| compound | symmetry | case | theory | remark | calculated band gap [eV] | expt. |
|---|---|---|---|---|---|---|
| Sn6S5Se | P-3m1 | - | HSE03 | - | 0.00 | - |
| titanium monofluoride (TiF) | R-3m, rhombohedral | - | DFT (LDA) | - | 0.00 | - |
| Ga2Te5 | I4/m | - | DD-RSH-CAM | - | 1.65 | Ga2Te5 (I4/m): smallest direct gap = 1.36 eV (film, optical absorption corrected for scattering) |
| SnAg | P4/nmm, tetragonal | - | WC | - | 0.00 | - |
| ordered AlP0.6As0.4 | R3m, rhombohedral | +2.4% biaxial strain in (0001), no Poisson relaxation | SCAN0 | - | 2.99 | - |
| KBa2BiO5 | Immm | -3% biaxial strain in the (010) plane | MN12-SX | - | 3.27 | - |
| TaCs2OF5 | I4mm, tetragonal | - | hybrid DFT (HSE06) | - | 6.90 | - |
| ordered In0.25Ga0.5Al0.25P | Pmm2, orthorhombic | - | evGW0@PBEsol | - | 2.13 | - |
| Cs2PbF6 | P-3m1 | - | HISS | - | 7.05 | - |
| SrAg2Ge2 | I4/mmm | on the lattice of SrNi2Ge2 | AM05 | - | 0.00 | - |
| Cu2P | Fm-3m, cubic | - | r2SCAN-L | - | 0.00 | - |
| palladium diselenide (PdSe2) | P21/c, monoclinic | biaxially strained by -2% in the (001) plane | rVV10 | doubtful: the gap is so narrow that the bands may be crossed or inverted | 0.12 | unstrained PdSe2 (distorted pyrite-type orthorhombic, Pbca): band gap = 0.4 eV |
| chalcopyrite magnesium silicon arsenide | I-42d, tetragonal | biaxially strained by -0.8% in the (100) plane | DD-r2SCANH | - | 1.91 | unstrained MgSiAs2 (I-42d): optical gap = 1.83 eV (at an unstated temperature) |
| CaZn2AlGa | F222 | - | HSE12 | - | 0.00 | - |
| BaOsO3 | Pm-3m | at 8 GPa | DFT (r2SCAN) | - | 0.00 | BaOsO3 (Pm-3m) at ambient pressure: band gap = 0 eV (a metal, no gap) |
| BiInS3 | P21/m | - | DD-RSH-CAM | - | 2.11 | BiInS3 (Pnma): band gap = 1.3 eV (film, 500 nm, optical absorption) |